DFT results

At the r2SCAN+D3(BJ)-ATM+SOC level, C12H12N2Te2 [P-1] shows an average volume per atom of 11 Å³ per atom. Measurements on it find a volume of 11.63 Å³/atom (93 K, diffraction).
According to SCAN+rVV10, ZrTe2O6 [P-3m1, no. 164] has an average volume per atom of 17 Å³ per atom.
At the rVV10 level, IrSnSe4 [P2/m, no. 10] shows an average volume per atom of 23 Å³ per atom.
According to HISS, Au2TaSe [R-3m, no. 166] has an average volume per atom of 20 Å³ per atom.
According to OFR2, ZrB12 [Fm-3m, no. 225] ((001)-plane biaxial strain: -1%) has an average volume per atom of 8 Å³ per atom. Experiment gives unstrained ZrB12 (Fm-3m) a volume of 7.81 Å³/atom (140 K, diffraction).
According to DFT-PBEsol, AuAg2Sb4 [C2/m, no. 12] has an average volume per atom of 24 Å³ per atom.
At the SevenNet-l3i5 (machine-learned potential) level, Pb4CdS3Se2 [R3m, no. 160] ((11-20)-plane biaxial strain: -0.75%) shows an average volume per atom of 27 Å³ per atom.
At the optB86b-vdW level, Ta5W3 [Im-3m] shows an average volume per atom of 17 Å³ per atom.